Computed values

Formula & Symmetry & System & Method & Remark & Result & lab value \\
\hline
Ta$_{5}$NbC$_{6}$ & P$\bar{6}$, no. 174 & - & rSCAN & - & DOS within ~0.4 eV of E$_{F}$ 0.443 states/eV per atom & - \\
PtNi$_{3}$GeSi$_{3}$ & Pm, no. 6 & -0.8% biaxial strain in the (001) plane & DFT-PBE & - & maximum distance from Si to its first-shell neighbors 2.829 Å; perpendicular strain ε$_{⊥}$ along the (001) normal 0.868 % & - \\
Si3GeTa2 & F222 & - & DFT-PBE & - & DOS within ~0.2 eV of E$_{F}$ 0.597 states/eV per atom & - \\
Cr$_{2}$F$_{3}$Cl$_{3}$ & - & 2D form & DFT-PBEsol & - & cell parameter a 5.563 Å; mean nearest-neighbour (NN) spacing 2.087 Å; vertical height h between the lowest and highest atoms 2.346 Å; minimum first-shell distance around Cr 1.959 Å; maximum distance from Cr to its first-shell neighbors 1.959 Å & - \\
In$_{3}$AsSb$_{2}$ & I$\bar{4}$m2, no. 119 & +0.75% biaxial strain in the (001) plane & DFT-PBEsol & - & perpendicular strain ε$_{⊥}$ along the (001) normal -0.880 % & - \\
orthorhombic Au1 Cd1 Ce4 Cu2 & Pmmm, #47 & - & PET-OMat-S (machine-learned potential) & - & lowest ω$_{opt}$(Γ) (< 0 if imaginary) 28.69 cm⁻¹ & - \\
As$_{2}$Se$_{5}$ (arsenic pentaselenide) & Fdd2, no. 43 & - & rev-vdW-DF2 & doubtful: it relaxed to a cell whose proportions differ from the given one's by over 8% & K$_{0}$ 8 GPa & - \\
Sn$_{2}$CO$_{2}$ & I$\bar{4}$m2, no. 119 & - & PBE+D3(BJ) & - & formation energy -0.48 eV per atom & - \\
KMgSb & P4/nmm, no. 129 & -1.5% biaxial strain in the (110) plane & HSE06@PBE & - & calculated band gap E$_{g}$ 1.91 eV & - \\
GeSe (germanium selenide) & - & 2D form, +1.5% biaxial strain in its plane & HSE06@PBE & - & ionization potential 4.64 eV & - \\
CaMnO3 & Pnma & - & CHGNet 0.3.0 (machine-learned potential) & not the ground state & average volume per atom 10.9 Å3/atom & - \\
Pb3ZrTi2O9 & Pmm2 & +2% biaxial strain in the (001) plane, other dimensions held & DFT-PBEsol & - & calculated E$_{g}$^dir 2.265 eV & - \\
ScTiAl$_{2}$O$_{6}$ & P$\bar{3}$m1, no. 164 & on the lattice of ScYAl2O6 & DFT-PBEsol & - & net magnetization 0.10 Bohr magnetons per atom & - \\
TiVO4 & Pc & - & DFT-PBEsol & doubtful: the average over energy may be far from the value at the Fermi level itself, and can even change the other way & spin polarisation in the vicinity of the Fermi level 82.31 % & - \\
ScLuO3 & P3m1 & +1.2% biaxial strain in the (0001) plane & DFT-PBE & - & calculated band gap E$_{g}$ 3.59 eV & - \\
PdNi6AgIn4 & Pmm2 & +2.25% biaxial strain in the (001) plane, other dimensions held & DFT-PBEsol & - & DOS within ~0.4 eV of E$_{F}$ 0.807 states/eV per atom & - \\
MnFeNi2 & Pmmm & -2.4% uniaxial strain along [001] & MEAM (force field) & - & E$_{strain}$ 4.392 meV atom⁻¹; uniaxial normal stress (compression negative) -5.250 GPa & - \\
Zr$_{2}$VRu$_{3}$Si$_{3}$ & Amm2, no. 38 & +4.5% uniaxial strain along [001] & DFT-PBEsol & - & maximum distance from Si to its first-shell neighbors 2.787 Å; mean lateral strain ε$_{lat}$ -1.518 % & - \\
Co$_{2}$PdFe & P2$_{1}$/m, no. 11 & - & DFT-PBEsol & - & DOS within ~0.2 eV of E$_{F}$ 1.077 states/eV per atom; spin polarisation in the vicinity of the Fermi level -69.72 %; highest spin moment of any atom 2.589 μ_B & - \\
GaAl3N4 & Pm & +1.2% uniaxial strain along [100] & HSE06@PBE & - & calculated E$_{g}$^dir 4.784 eV & Al0.75Ga0.25N (alloy, wurtzite, P63mc): band gap 5.25 eV (film, 300 K, deep-UV photoluminescence) \\
TiSiC$_{2}$ & P3m1, no. 156 & - & PET-OMat-S (machine-learned potential) & without LO-TO splitting & highest optical phonon frequency at Γ 821 cm⁻¹ & - \\
CoNi$_{2}$SO$_{6}$ & R3, no. 146 & - & SevenNet-l3i5 (machine-learned potential) & - & K$_{0}$ 110 GPa & - \\
HgF$_{2}$ (mercuric fluoride) & Fm$\bar{3}$m, no. 225 & - & DFT-PBEsol & - & average volume per atom 14.2 Å3/atom & volume 14.17 Å³/atom (diffraction) \\
orthorhombic CsSnBr3 & Pnma & - & LAK & - & formation energy -1.53 eV per atom & - \\
BeS2 & Cccm & +3% biaxial strain in the (001) plane & SCAN & - & hole effective mass (harmonic mean over directions) 0.337 m₀; E$_{strain}$ 13.15 meV atom⁻¹; avg. in-plane stress (+ = tension) 3.007 GPa & - \\
TaNbO$_{5}$ & P2$_{1}$/m, no. 11 & -4.5% biaxial strain in the (001) plane, other dimensions held & PET-MAD-S 1.6 (machine-learned potential) & - & E$_{strain}$ 81.98 meV atom⁻¹; avg. in-plane stress (+ = tension) -24.97 GPa & - \\
wurtzite silicon carbide & - & +3% biaxial strain in the (0001) plane, other dimensions held & DFT-PBE & - & E$_{strain}$ 32.10 meV atom⁻¹; avg. in-plane stress (+ = tension) 15.55 GPa & - \\
MnPSe$_{3}$ (manganese phosphorus triselenide) & C2/m, no. 12 & - & rev-vdW-DF2 & - & hole effective mass (harmonic mean over directions) 0.647 m₀; highest spin moment of any atom 4.120 μ_B & MnPSe3 (R-3): ordered moment 4.67 μB (for Mn, give or take 0.15, at 15 K, by neutron total scattering, on a powder) \\
Ba$_{2}$SrSn$_{3}$O$_{9}$ & Cmmm, no. 65 & - & MACE-MPA-0+D3(BJ) (machine-learned potential) & - & formation energy -2.46 eV per atom & - \\
MoS$_{2}$ (molybdenum disulfide) & - & 2D form & rev-vdW-DF2 & doubtful & hole effective mass (harmonic mean over directions) 0.570 m₀ & - \\
ordered Sn$_{0.8}$Ge$_{0.2}$Se$_{0.2}$Te$_{0.8}$ & R3m, no. 160 & +1.2% biaxial strain in the (0001) plane & DFT-PBEsol & - & average volume per atom 29.5 Å3/atom & - \\
AlInO$_{3}$ & R$\bar{3}$, no. 148 & - & mBJ & - & hole effective mass (harmonic mean over directions) 2.551 m₀ & - \\